{"compound": "AcCuSO6", "space_group": "P312", "method": "r2SCAN", "net spin moment [μB per atom]": 0.2}
{"compound": "W2Mo4CoRu3", "space_group": "Amm2", "method": "r2SCAN", "remark": "doubtful: the cell and its end members may not have kept one structure", "mixing energy relative to WMo2Co2 and WMo2Ru2 in the I4mm structure [meV per atom]": -31.77}
{"compound": "orthorhombic Pd2V2Ta", "space_group": "Fmmm, orthorhombic", "method": "r2SCAN", "computed band gap Eg [eV]": 0.0}
{"compound": "hexagonal ZnCsP", "space_group": "P-6m2, hexagonal", "method": "r2SCAN", "remark": "doubtful", "effective mass of electrons [m_0]": 0.22}
{"compound": "orthorhombic Zr4Sn3HfN2", "space_group": "Fmmm, orthorhombic", "method": "PBEsol", "remark": "without LO-TO splitting", "maximum zone-center phonon frequency (no LO-TO splitting) [cm-1]": 568}
{"compound": "monoclinic Zr4CB3", "space_group": "P2/m, monoclinic", "method": "MACE-MPA-0 (machine-learned potential)", "remark": "without LO-TO splitting", "maximum zone-center phonon frequency (no LO-TO splitting) [cm-1]": 468}
{"compound": "tetragonal ordered Mg0.5Zn0.5Pd", "space_group": "P4/mmm, tetragonal", "method": "HSE12s", "computed band gap Eg [eV]": 0.0}
{"compound": "Cu3N", "space_group": "Pm-3m", "system": "+1.6% biaxial strain in the (110) plane", "method": "HISS", "volume [Å^3/atom]": 14, "experiment": "unstrained Cu3N (Pm-3m): volume = 13.87 Å³/atom (diffraction)"}
{"compound": "Cu3Au-type Pt3V", "system": "+3% [001] uniaxial strain, lateral dimensions fixed", "method": "HSE06", "density of states within about 0.2 eV of the Fermi energy [states/eV per atom]": 0.458, "degree of spin polarisation around EF [%]": 52.21, "highest spin moment of any atom [Bohr magnetons]": 1.963, "strain energy [meV per atom]": 14.56, "uniaxial stress (tension positive) [GPa]": 10.34, "experiment": "unstrained Pt3V (phase not stated): ordered moment = 1 μB (for V, 1.7 K, atomically ordered)"}
{"compound": "Rh2CuSi", "space_group": "P4/mmm", "method": "HSE06", "remark": "doubtful: it includes the strain energy of another functional's geometry", "enthalpy of formation [eV per atom]": -0.7}
{"compound": "orthorhombic Al4Cu2AgIr", "space_group": "Cmm2, orthorhombic", "system": "with the lattice vectors of IrCoCu2Al4", "method": "r2SCAN+SOC", "density of states within about 0.2 eV of the Fermi energy [states/eV per atom]": 0.265}
{"compound": "YAg5", "space_group": "F-43m", "method": "HSE06", "density of states within about 0.2 eV of the Fermi energy [states/eV per atom]": 0.486}
{"compound": "trigonal Ga3PAs2", "space_group": "P3m1, trigonal", "method": "GAM", "enthalpy of formation [eV per atom]": -0.3}
{"compound": "L12 Pd3Pt", "method": "LDA", "density of states within about 0.2 eV of the Fermi energy [states/eV per atom]": 1.933}
{"compound": "monoclinic VLiF6", "space_group": "C2/m, monoclinic", "system": "+2.4% [001] uniaxial strain, lateral dimensions fixed", "method": "r2SCAN+D3(BJ)", "lowest zone-centre optic mode frequency (negative when imaginary) [cm-1]": -33.63, "relative permittivity εr (electronic contribution, averaged over directions)": 2.438, "isotropically averaged refractive index n(λ → ∞)": 1.562}
{"compound": "Sr2MnO2Cl2", "space_group": "I4/mmm", "method": "r2SCAN+rVV10", "lattice parameter a [Å]": 4.136, "unit-cell edge length c [Å]": 15.00, "mass per unit volume [g/cm3]": 4.311, "mean nearest-neighbour (NN) spacing [Å]": 2.422, "experiment": "a = 4.092, c = 14.938 Å (150 K, neutron powder diffraction)"}